DFT results

With r2SCAN+U, we obtain for MgFe2O4 (Fd-3m) a computed smallest direct band-gap energy E_g,dir of 1.99 eV.
Calculations on VSiO(PO4)2 (P4/ncc) with r2SCAN+U yield a computed smallest direct band-gap energy E_g,dir of 2.62 eV.
Calculations on monoclinic WO3 (#14) with DFT (r2SCAN) yield a computed smallest direct band-gap energy E_g,dir of 2.04 eV and a computed band gap with SOC of 1.96 eV. Experiment gives WO3 (P21/c) a smallest direct gap of 3.5 eV (direct optical gap, photoelectrochemical) and a band gap of 2.7 eV (indirect).
Calculations on A-site-ordered perovskite CaCu3Ti4O12 with DFT (r2SCAN) yield a computed smallest direct band-gap energy E_g,dir of 1.28 eV. In the lab, it shows a smallest direct gap of 2.2 eV (powder, optical absorption at room temperature).
With DFT (r2SCAN), we obtain for β-FeP4 a computed smallest direct band-gap energy E_g,dir of 1.23 eV. Measurements on FeP4 (monoclinic, P21/c) find a band gap of 0.32 eV (300 K, thermal gap, twice the resistivity activation energy, resistivity vs temperature).
With r2SCAN+rVV10, we obtain for AgCdAlTe3 (#8) a computed smallest direct band-gap energy E_g,dir of 0.94 eV and a computed band gap with SOC of 0.85 eV.